According to HISS, orthorhombic CaZrO3 in Pnma, no. 62 has a computed widest gap in the density of states around E_F of 6.599 eV and a computed highest occupied to lowest unoccupied eigenvalue gap of 6.599 eV.
At the HSE06 level, tetragonal At2 Cl2 Cs2 Sn1 in I4/mmm, no. 139 shows a computed widest gap in the density of states around E_F of 2.135 eV and a computed highest occupied to lowest unoccupied eigenvalue gap of 2.135 eV.
According to r2SCAN, rhombohedral Hg1 Se1 Te4 Zn4 in R3m, no. 160 has a computed widest gap in the density of states around E_F of 0.388 eV and a computed highest occupied to lowest unoccupied eigenvalue gap of 0.388 eV.
According to r2SCAN, a Cu-on-Mg substitution in tetragonal Mg1 Te4 Y2 in I4_1/amd, no. 141 (1 out of 4) has a computed widest gap in the density of states around E_F of 0.791 eV and a computed highest occupied to lowest unoccupied eigenvalue gap of 0.000 eV.
According to HSE06+D3(BJ), neutral Xe in an interstitial position in trigonal Al2 Mg2 Se3 Te2 in P-3m1, no. 164 (63-atom supercell) has a computed widest gap in the density of states around E_F of 2.638 eV and a computed highest occupied to lowest unoccupied eigenvalue gap of 2.638 eV.
At the PBEsol level, a Fe-on-Mn substitution in rhombohedral Cr2 Mn1 O6 Sn1 in R3, no. 146 (1 out of 4) shows a computed widest gap in the density of states around E_F of 0.611 eV and a computed highest occupied to lowest unoccupied eigenvalue gap of 0.000 eV.
At the HSE06 level, tetragonal Be2 P4 Si1 Sn1 in I-4, no. 82 shows a computed widest gap in the density of states around E_F of 1.635 eV and a computed highest occupied to lowest unoccupied eigenvalue gap of 1.635 eV.
At the PBEsol level, the neutral O vacancy in rutile HfO2 (24-atom supercell) shows a computed widest gap in the density of states around E_F of 2.480 eV and a computed highest occupied to lowest unoccupied eigenvalue gap of 1.003 eV. When undoped HfO2 (monoclinic, P21/c) is measured, the band gap is 5.7 eV.
At the HSE06 level, rhombohedral Al3 As2 In1 P2 in R3m, no. 160 shows a computed widest gap in the density of states around E_F of 1.985 eV and a computed highest occupied to lowest unoccupied eigenvalue gap of 1.985 eV.
According to r2SCAN+D3(BJ), N substituting for O (next to 2 Al and 1 Ti) in Al4TiGeO10 in Amm2 (1 in 30) has a computed widest gap in the density of states around E_F of 1.419 eV and a computed highest occupied to lowest unoccupied eigenvalue gap of 1.419 eV.
According to HSE06, a Na-on-Si substitution in stishovite (SiO2) (25% Na substitution) has a computed widest gap in the density of states around E_F of 3.769 eV, a computed highest occupied to lowest unoccupied eigenvalue gap of 0.000 eV, a total magnetic moment per cell of 3 μB and a max. atomic spin moment m_s of 0.699 μB. Experimentally, undoped SiO2 (P42/mnm) has an optical gap of 8.75 eV (single crystal, 290 K, optical absorption threshold).
According to HSE06, the neutral Al vacancy (site 2 of 3) in monoclinic Al3 In3 N5 P1 in Cm, no. 8 (36-atom supercell) has a computed widest gap in the density of states around E_F of 1.584 eV and a computed highest occupied to lowest unoccupied eigenvalue gap of 0.000 eV.
At the revM06 level, neutral antisite P on the Al sublattice (next to 4 P) in triclinic Al3 As3 In4 P4 in P1, no. 1 (28-atom supercell) shows a computed widest gap in the density of states around E_F of 1.853 eV and a computed highest occupied to lowest unoccupied eigenvalue gap of 1.853 eV.
According to GW (G₀W₀@PBEsol), rhombohedral O6 Pt1 Sr3 Zn1 in R-3c, no. 167 has a computed widest gap in the density of states around E_F of 3.955 eV and a computed highest occupied to lowest unoccupied eigenvalue gap of 3.955 eV.
At the r2SCANh level, triclinic ordered GaSe0.375S0.625 in P1, no. 1 shows a computed widest gap in the density of states around E_F of 2.243 eV and a computed highest occupied to lowest unoccupied eigenvalue gap of 2.243 eV.
According to HSE06, the neutral Br vacancy (site 1 of 2) in tetragonal Br5 Cs2 Nb1 S1 in I4mm, no. 107 (36-atom supercell) has a computed widest gap in the density of states around E_F of 1.752 eV, a computed highest occupied to lowest unoccupied eigenvalue gap of 0.599 eV, a total magnetic moment per cell of 1 μB and a max. atomic spin moment m_s of 0.808 μB.
At the HSE06+D3(BJ) level, neutral interstitial Cu in monoclinic Cu1 I2 O6 in P2_1/m, no. 11 (36-atom supercell) (remark: doubtful: the run may have ended in a false, metastable or unconverged electronic or spin state) shows a computed widest gap in the density of states around E_F of 1.440 eV, a computed highest occupied to lowest unoccupied eigenvalue gap of 0.057 eV and a max. atomic spin moment m_s of 0.702 μB.
At the TPSSh level, a neutral Ga-on-B antisite in In2GaBAs4 in Pmm2 (32-atom cell) shows a computed widest gap in the density of states around E_F of 0.589 eV and a computed highest occupied to lowest unoccupied eigenvalue gap of 0.589 eV.
At the HSE06 level, Li6S2Se in C2/m shows a computed widest gap in the density of states around E_F of 4.069 eV and a computed highest occupied to lowest unoccupied eigenvalue gap of 4.069 eV.
According to r2SCAN, Br substituting for O in NiAs-type BaO in P63/mmc (4.17% Br) has a computed widest gap in the density of states around E_F of 2.913 eV and a computed highest occupied to lowest unoccupied eigenvalue gap of 0.000 eV. Experiment gives undoped BaO (rocksalt, Fm-3m) a band gap of 4.0 eV.
According to HSE06, a Rh-on-Sn substitution in tetragonal Cu2 S4 Sn1 Zn1 in I-42m, no. 121 (1 out of 5) (remark: doubtful: a missing or small moment may come from starting with too little spin, or none) has a computed widest gap in the density of states around E_F of 0.842 eV and a computed highest occupied to lowest unoccupied eigenvalue gap of 0.000 eV.
According to HSE06+D3(BJ), monoclinic Mo4 S8 Se2 W1 in Cm, no. 8 has a computed widest gap in the density of states around E_F of 0.876 eV and a computed highest occupied to lowest unoccupied eigenvalue gap of 0.876 eV.
At the r2SCAN level, neutral Xe in an interstitial position in orthorhombic Cs1 Gd1 Te3 Zn1 in Cmcm, no. 63 (36-atom supercell) shows a computed widest gap in the density of states around E_F of 1.587 eV and a computed highest occupied to lowest unoccupied eigenvalue gap of 1.587 eV. In the lab, undoped Cs1 Gd1 Te3 Zn1 (orthorhombic, Cmcm) shows a band gap of 2.12 eV (approximate).
According to PBEsol, the neutral Mg vacancy in tetragonal Mg2 Si1 Te4 in I-42m, no. 121 (56-atom supercell) has a computed widest gap in the density of states around E_F of 1.317 eV and a computed highest occupied to lowest unoccupied eigenvalue gap of 0.000 eV.
According to SOGGA, an I-on-Se substitution in tetragonal Be1 Se2 Zn1 in P-4m2, no. 115 (1 out of 16) has a computed widest gap in the density of states around E_F of 1.976 eV and a computed highest occupied to lowest unoccupied eigenvalue gap of 0.000 eV.
According to SOGGA, a Sb-on-Co substitution in tetragonal Co1 Ge2 O7 Sr2 in P-42_1m, no. 113 (1 out of 4) has a computed widest gap in the density of states around E_F of 0.649 eV and a computed highest occupied to lowest unoccupied eigenvalue gap of 0.000 eV.
According to HSE06, tetragonal Ag1 I2 Rb1 in I-4m2, no. 119 has a computed widest gap in the density of states around E_F of 3.299 eV and a computed highest occupied to lowest unoccupied eigenvalue gap of 3.299 eV.
According to HSE06, triclinic Ag3 Cl16 I2 K3 Os3 in P1, no. 1 (pair in the middle configuration) has a computed widest gap in the density of states around E_F of 1.407 eV, a computed highest occupied to lowest unoccupied eigenvalue gap of 1.209 eV, a total magnetic moment per cell of 6 μB and a max. atomic spin moment m_s of 1.351 μB.
According to evGW0@r2SCAN, a Sb-on-S substitution in orthorhombic F1 Ga1 S1 in Pnnm, no. 58 (1 out of 8) has a computed widest gap in the density of states around E_F of 2.037 eV and a computed highest occupied to lowest unoccupied eigenvalue gap of 2.037 eV.
At the HSE06 level, rhombohedral ordered In0.5Ga0.5P in R3m, no. 160 shows a computed widest gap in the density of states around E_F of 1.581 eV and a computed highest occupied to lowest unoccupied eigenvalue gap of 1.581 eV. Experimentally, In0.5Ga0.5P (phase not stated) has a band gap of 1.8 eV.
At the HSE06 level, the neutral Sc vacancy (site 2 of 2) in monoclinic Al1 N6 Sc4 Y1 in C2/m, no. 12 (36-atom supercell) (remark: doubtful: the moment doesn't fit the electron count, so bands are partly filled on this k-mesh) shows a computed widest gap in the density of states around E_F of 1.379 eV, a computed highest occupied to lowest unoccupied eigenvalue gap of 0.000 eV, a total magnetic moment per cell of 1.75 μB and a max. atomic spin moment m_s of 0.522 μB.
According to DD-r2SCANH, monoclinic Al2 B5 N7 in C2, no. 5 has a computed widest gap in the density of states around E_F of 5.846 eV and a computed highest occupied to lowest unoccupied eigenvalue gap of 5.846 eV.